Sc2ZnSnO6 (R3), -1% uniaxial strain along [0001]
functional: rigid-ion Morse (force field)
volume: 11.4 Å³ per atom

CsRb$_{2}$InCl$_{4}$ (P2/m, #10)
functional: GGA-PBEsol
volume: 35.4 Å³ per atom

TiW$_{4}$ (I4/m, #87)
functional: MACE-MPA-0 (machine-learned potential)
volume: 16.1 Å³ per atom

KAuI2 (P63/mmc)
functional: AM05
volume: 57.8 Å³ per atom

In$_{5}$Ga$_{2}$AsSb$_{6}$ (R3m, #160)
functional: r2SCAN meta-GGA
volume: 32.4 Å³ per atom

Hf$_{2}$SnS$_{3}$Se$_{3}$ (P3m1, #156), (0001) biaxial strain, ε = +1.5%
functional: HSE06+D3(BJ)
volume: 22.9 Å³ per atom

CdMgO2 (P4/mmm)
functional: HSE06 hybrid DFT
volume: 11.5 Å³ per atom

TaPd$_{2}$ (Cmcm, #63), (001) biaxial strain, ε = +0.8%
functional: DFT-LDA
volume: 15.3 Å³ per atom
observed: unstrained TaPd2 (Immm): volume = 15.36 Å³/atom (diffraction)

Zr2CO (R-3m), +1% uniaxial strain along [0001]
functional: SevenNet-0 (machine-learned potential)
volume: 12.8 Å³ per atom

V$_{2}$MoIr (P4/mmm, #123)
functional: HSE06 hybrid DFT
volume: 13.7 Å³ per atom

Ga4NP2Bi (R3m)
functional: SevenNet-l3i5 (machine-learned potential)
remark: doubtful: it relaxed to a cell whose proportions differ from the given one's by over 8%
volume: 20.7 Å³ per atom

ordered Si$_{0.75}$Ge$_{0.25}$O$_{2}$ (Pmmm, #47)
functional: GGA-PBEsol
volume: 8.2 Å³ per atom

rocksaline MgMoN$_{2}$
functional: PET-OMAD-S (machine-learned potential)
volume: 9.6 Å³ per atom
observed: volume = 9.68 Å³/atom (298 K, diffraction)

WZ aluminum arsenide
functional: r2SCAN meta-GGA
volume: 22.9 Å³ per atom
observed: AlAs (F-43m): volume = 22.67 Å³/atom (diffraction)

lithium orthoniobate (Li$_{3}$NbO$_{4}$) (I4/mmm, #139), under 9 GPa pressure
functional: PET-OMAD-S (machine-learned potential)
volume: 8.2 Å³ per atom
observed: Li3NbO4 (C2/m) at ambient pressure: volume = 9.39 Å³/atom (20 K, diffraction)

CoCuPd$_{8}$ (Cmmm, #65)
functional: r2SCAN meta-GGA
volume: 14.3 Å³ per atom

InAg$_{2}$Sb (Pmmm, #47)
functional: DFT-LDA
remark: doubtful: it relaxed to a cell whose proportions differ from the given one's by over 8%
volume: 21.5 Å³ per atom

BaCaGa$_{4}$O$_{8}$ (Imm2, #44), under 10 GPa pressure
functional: PET-OMAD-S (machine-learned potential)
volume: 12.6 Å³ per atom
observed: BaCaGa4O8 (Imm2) at ambient pressure: volume = 14.01 Å³/atom (293 K, diffraction)

LaInS2 (P63/mmc)
functional: GGA-PBEsol
volume: 27.7 Å³ per atom

Si4S7O (P1)
functional: r2SCAN meta-GGA
volume: 21.5 Å³ per atom

Ta$_{2}$PtTi$_{3}$ (R$\bar{3}$m, #166)
functional: HSE06 hybrid DFT
volume: 16.8 Å³ per atom

ZrTi$_{3}$N$_{2}$S$_{2}$ (P3m1, #156)
functional: SevenNet-0 (machine-learned potential)
volume: 12.7 Å³ per atom

PtPbF$_{6}$ (R$\bar{3}$, #148)
functional: HSE06 hybrid DFT
volume: 18.2 Å³ per atom

TaTiSi$_{2}$P$_{2}$ (P4mm, #99)
functional: AM05
volume: 14.5 Å³ per atom

Ti$_{3}$Mo (Immm, #71)
functional: HSE06 hybrid DFT
volume: 16.6 Å³ per atom

Ca$_{6}$ZrSe$_{8}$ (Fm$\bar{3}$m, #225), (111) biaxial strain, ε = +1.2%
functional: PET-OMat-S (machine-learned potential)
volume: 28.1 Å³ per atom

SrHg2Ge2 (I4/mmm)
functional: HSE06 hybrid DFT
volume: 24.8 Å³ per atom

CaTlInBr$_{2}$Cl$_{2}$ (Cm, #8)
functional: PET-OMAD-S (machine-learned potential)
volume: 31.1 Å³ per atom

LaThSe$_{4}$Cl$_{4}$ (C2, #5)
functional: optPBE-vdW
volume: 30.7 Å³ per atom

gallium niobate (GaNbO$_{4}$) (I$\bar{4}$, #82)
functional: GGA-PBEsol
volume: 25.0 Å³ per atom
observed: GaNbO4 (C2): volume = 12.59 Å³/atom (diffraction)

barium metaniobate (BaNb$_{2}$O$_{6}$) (C2/m, #12), -1.6% uniaxial deformation along [001]
functional: optB88-vdW
volume: 15.7 Å³ per atom
observed: unstrained BaNb2O6 (P21/c): volume = 13.86 Å³/atom (diffraction)

YSc3C2S2 (P3m1)
functional: SevenNet-0 (machine-learned potential)
volume: 16.3 Å³ per atom